Calculations on Mn1 O8 V3 Zn2 (R-3m) (-1.5% biaxial strain parallel to (0001)) with DFT-HSE06 yield a calculated band gap of 0.00 eV. With DFT-HSE06, we obtain for TaNbGe (P-62m) a calculated band gap of 0.00 eV. With OFR2, we obtain for Ag1 Au2 Ga2 Ni3 (Amm2) a calculated band gap of 0.00 eV. With HSE06+D3(BJ), we obtain for CdI2-type TiTe₂ ([11-20] axis strained uniaxially by -1%) a calculated band gap of 0.00 eV. In the lab, unstrained TiTe2 (P-3m1) shows a band gap of 0 eV (metallic, no gap). With vdW-DF-cx, we obtain for Co2 Cu1 Zr2 (Immm) a calculated band gap of 0.00 eV. With DFT-HSE06, we obtain for CdZn3O4 (P-4m2) (-2.25% biaxial strain in the (001) plane, other dimensions held) a calculated band gap of 1.85 eV. Experimentally, CdZn3O4 (alloy, P63mc) has a band gap of 2.46 eV (film, near-band-edge luminescence). With DFT-r2SCAN, we obtain for WO3 (P4/nmm) (+1.5% shear strain between [001] and [100]) a calculated band gap of 0.91 eV. In experiments on unstrained WO3 (P21/c), the band gap is 2.6 eV (bulk). With DFT (LDA), we obtain for 1T-PtSe₂ (P-3m1) a calculated band gap of 0.00 eV. Experiment gives PtSe2 (1T, P-3m1) a band gap of 0.62 eV (film, bilayer, scanning tunneling spectroscopy). With DFT-PBEsol, we obtain for SnPbMg2Se2Te2 (P3m1) (-3% biaxial strain in the (0001) plane, other dimensions held) a calculated band gap of 0.57 eV. Calculations on Ag1 Ga1 Hg2 Te4 (I-42m) (-2.25% biaxial strain parallel to (001), zero out-of-plane strain) with revPBE0 yield a calculated band gap of 1.30 eV. Calculations on Sb1 Te6 Ti3 (R-3) with v2-sregTM yield a calculated band gap of 0.00 eV. Calculations on Rb2KHg3Sb2 (R-3m) with DFT-HSE06 yield a calculated band gap of 0.00 eV. With DFT-r2SCAN, we obtain for Mo1 Ni3 (Pm-3n) a calculated band gap of 0.00 eV. With CAM-B3LYP+SOC, we obtain for C₄H₆N₂Te₂Ge (Pmmn) (under an applied pressure of 3 GPa) a calculated band gap of 5.57 eV. Calculations on Ag2Li2TiS4 (I-42m) (+2% uniaxial strain along [001]) with PBE0 yield a calculated band gap of 3.70 eV. With DFT-r2SCAN, we obtain for As3 Be4 Cs1 (P4/mmm) a calculated band gap of 0.92 eV.